rhombohedral ClOY / r2SCAN meta-GGA / net magnetic moment 0.00 μB per atom
SOCl2·H2O (P21, monoclinic), species: H2O / r2SCAN+D4 / energy given off on taking up H2O 0.92 eV per molecule / mass that the first step takes up as H2O 18.4 %
BaCoO2 (Cmce) / r2SCAN meta-GGA / theoretical least direct gap 1.36 eV
Cu7S8 (R-3m, rhombohedral) / r2SCAN meta-GGA / formation energy -0.25 eV per atom
ordered CaTe0.5Se0.5 (P63/mmc, hexagonal) / r2SCAN meta-GGA / net magnetic moment 0.00 μB per atom
CsF7FeZr (Cmcm, orthorhombic) / r2SCAN+U / formation energy -3.45 eV per atom
Na5MnO4 (Pmn21) / r2SCAN meta-GGA / density 2.92 g/cm³ / energy above competing phases 20 meV/atom / cohesive energy 3.64 eV/atom
Br2Cl4MnTc (C2, monoclinic) / r2SCAN+U / volume 27.3 Å³ per atom
gamma-BLi3N2 / r2SCAN meta-GGA / formation energy -0.96 eV per atom [experimental value: BLi3N2 (P42/mnm): formation enthalpy -534.5 kJ/mol, or -0.9233 eV/atom (high-temperature oxide melt drop solution calorimetry)]
RbPbF3 (R3c) / r2SCAN+rVV10 / volume 19.9 Å³ per atom
LiClO4·3H2O (P63mc, hexagonal) / evGW0 from r2SCAN / least direct gap by evGW0 10.23 eV
Ba2Ge (Pnma, orthorhombic) / r2SCAN+rVV10 / density 5.05 g/cm³ / energy above competing phases -71 meV/atom / cohesive energy 3.50 eV/atom
LiO4TiV (Imma, orthorhombic) / r2SCAN+U / formation energy -2.84 eV per atom
PdS2V (P63/mmc, hexagonal) / r2SCAN meta-GGA / formation energy -0.83 eV per atom
Cl4W (C2/m, monoclinic) / HSEsol / volume 25.2 Å³ per atom
Ni9O10 (P2/m, monoclinic) / r2SCAN+U / formation energy -1.12 eV per atom
Bi2O3 (P-3m1, trigonal) / DFT (PBEsol) / theoretical band gap 1.04 eV [experimental value: Bi2O3 (α): band gap 2.85 eV (indirect)]
Tl (Im-3m, cubic) / r2SCAN meta-GGA / net magnetic moment 0.00 μB per atom
Co3Mn8Ni2Pd3 (Pm-3m, cubic) / r2SCAN meta-GGA / density 8.29 g/cm³ / cohesive energy 4.13 eV/atom / states at Fermi level 0.189 per eV per atom
Cs2Hg6Te7 (P42nm, tetragonal) / HSE06 hybrid DFT / theoretical band gap 0.81 eV
Bi2Cl9Fr3 (R3m, rhombohedral) / HSE06 hybrid DFT / theoretical band gap 4.13 eV
Y2ScB4N (R-3m) / r2SCAN meta-GGA / density 4.86 g/cm³ / energy above competing phases 54 meV/atom / cohesive energy 6.24 eV/atom / states at Fermi level 0.20 per eV per atom
Ca7Mg3O10 (P1, triclinic) / r2SCAN+U / theoretical least direct gap 4.96 eV
As9Cu3Ge3Si5 (P2, monoclinic) / r2SCAN meta-GGA / formation energy -0.05 eV per atom